Computed values

Task: estimate the DFT (PBE) result for Y4Cr6Pt7 in R-3m, rhombohedral.
Answer: formation energy -0.44 eV per atom

Q: What does DFT (PBEsol) give for RuCu in P4/mmm?
A: The formation energy is 0.40 eV per atom.

Task: estimate the WC result for ordered Zr0.5Ti0.5N in C2/m, monoclinic (remark: doubtful: it includes the strain energy of another functional's geometry).
Answer: formation energy -1.88 eV per atom

Q: What does DFT (PBEsol) give for ScZnInC2 in P-4m2, tetragonal (remark: doubtful: it includes the strain energy of another functional's geometry)?
A: The formation energy is 0.52 eV per atom.

Task: estimate the optB86b-vdW result for Fe3Co4Pt5 in Pmmm, orthorhombic (remark: doubtful: it includes the strain energy of another functional's geometry).
Answer: formation energy -0.13 eV per atom

Task: estimate the DFT (PBE) result for InAl2AsSb2 in Cm, monoclinic.
Answer: formation energy -0.22 eV per atom

Task: estimate the optB88-vdW result for hexagonal ZnS (wurtzite starting geometry) (remark: doubtful: it includes the strain energy of another functional's geometry).
Answer: formation energy -0.97 eV per atom
Experimentally, ZnS (phase not stated) has a formation enthalpy of -206 kJ/mol (298 K).

Q: What does PBE+U give for LiLu4FeO8 in Cmmm, orthorhombic?
A: The formation energy is -3.20 eV per atom.

Task: estimate the PBE+U result for KMn2F7 in Cmmm, orthorhombic.
Answer: formation energy -2.82 eV per atom

Task: estimate the PET-MAD-S 1.6+D3(BJ) (machine-learned potential) result for ordered In0.25Ga0.75S in P3m1, trigonal.
Answer: formation energy -0.80 eV per atom

Q: What does SevenNet-0+D3(BJ) (machine-learned potential) give for SnZnO2 in P4mm, tetragonal?
A: The formation energy is -1.23 eV per atom.

Task: estimate the MACE-MPA-0 (machine-learned potential) result for HfCo2 in Fd-3m, cubic.
Answer: formation energy -0.37 eV per atom
In the lab, it shows a formation enthalpy of -118 kJ/mol (by direct synthesis calorimetry).